Calculated properties

Within PBE0@PBE, a sheet of Bi4S3Se3 (Pm) (1 layer) is found to have a computed minimum direct energy gap of 2.404 eV.

A two-dimensional structure of ordered GaSe0.5S0.5 (C2/m) (thickness of 2 layers) was studied in HSE06@PBE, where its electron affinity χ equals 3.63 eV.

F at the O position (next to 2 Mn) in Ba2FeMnO6 (P4/mmm) (with 8.33% fluorine) was studied in PBE, where its DOS within ~0.4 eV of EF equals 0.276 states/eV per atom, its degree of spin polarisation around EF equals 29.22 %, its net spin magnetic moment per cell equals 14.46 μ_B and its maximum local spin moment equals 3.092 μ_B.

Within WC, a neutral Mo vacancy in ordered W0.75Mo0.25N (P3m1) (32 atoms per supercell) is found to have a DOS within ~0.4 eV of EF of 0.580 states/eV per atom.

Within SCAN, a sheet of 3R-TaS2 (R3m) (4 layers) is found to have a DOS within ~0.2 eV of EF of 0.714 states/eV per atom.

Ca2O6SnTi (R3) was studied in PBEsol, where its atomic volume equals 12.7 Å³/atom.

zinc-blende CdS (F-43m) was studied in PBEsol, where its atomic volume equals 24.9 Å³/atom. As measured, it has a volume of 24.81 Å³/atom (diffraction).

BO4Sb(100) (I-4) (7.2-Å-thick slab) was studied in LDA, where its VBM depth below vacuum equals 6.75 eV.

Cu5Ni2(001) (C2/m) (14.9-Å-thick slab) was studied in EAM (force field), where its γ_surf equals 2.50 J/m2.

A substitutional Al impurity (site 2 of 2) in R8 Si (R-3) (1 out of 32) was studied in PET-OMat-S (machine-learned potential), where its substitution energy equals 0.39 eV.

Within optB86b-vdW, a two-dimensional structure of MoReS4 (Cm) (thickness of 2 layers) is found to have a DOS within ~0.2 eV of EF of 0.465 states/eV per atom.

A slab model of the (10-10) surface of CoRe3 (approximately 9 Å thick, with Mo on the outermost Re sites) was studied in r2SCAN, where its DOS within ~0.2 eV of EF equals 1.164 states/eV per atom.

Within r2SCAN, N at the O position (2-fold site) in kalsilite (AlKO4Si) (P6_3) (with 12.5% nitrogen) is found to have a net spin magnetic moment per cell of 0.999 μ_B.

hexagonal BiNa3(0001) (P6_3/mmc) (19.2-Å-thick slab) was studied in HSEsol, where its electron affinity χ equals 2.78 eV.

Within vdW-DF2, a neutral Cd vacancy in a sheet of ordered Mg0.5Cd0.5Cl2 (24 atoms per supercell) is found to have an electron affinity χ of 6.34 eV.

Within r2SCAN, GePdPtSi(010) (P2_1/m) (5.4-Å-thick slab) (remark: doubtful: it includes the strain energy of another functional's geometry) is found to have a γ_surf of 1.37 J/m2.

The (010) surface of Cd3HgZnTe5 (Cm) (6.8 Å film) was studied in PBE+D3(BJ), where its electron affinity χ equals 3.65 eV.

Zn at the Li position in ordered Na0.5Li0.5NbO3 (R3) (1 out of 4) was studied in PBEsol (remark: doubtful), where its net spin magnetic moment per cell equals 0.220 μ_B and its maximum local spin moment equals 0.045 μ_B.

Within PBEsol+D3, ordered GaTe0.5S0.5 (R3m) is found to have a computed E_gap of 0.59 eV.

A neutral Br-on-Cl antisite (site 2 of 2) in Li5Cl4Br (I4/mmm) (50-atom cell, from the pure elements) was studied in LDA (remark: doubtful: it includes the strain energy of another functional's geometry), where its ΔEf equals 0.44 eV.

A neutral Hg vacancy (site 4 of 4) in ordered Hg0.8Zn0.2Te (Cm) (30-atom simulation cell, with respect to the elemental phases) was studied in LDA (remark: doubtful), where its ΔEf equals 1.43 eV.

Within PBEsol, rutile GeO2(001) (8.7-Å-thick slab) is found to have a VBM depth below vacuum of 7.07 eV.

A neutral Ca vacancy in BrCa2N (R-3m) (biaxially strained by +2.25% in the (0001) plane (ordered-cell indices), supercell of 28 atoms, chemical potentials of the pure elements) was studied in PBEsol, where its ΔEf equals 5.18 eV.

2H-SnS2 (P-3m1) was studied in LDA (VWN), where its directional harmonic mean hole mass ⟨1/mh*⟩⁻¹ equals 0.672 m_e.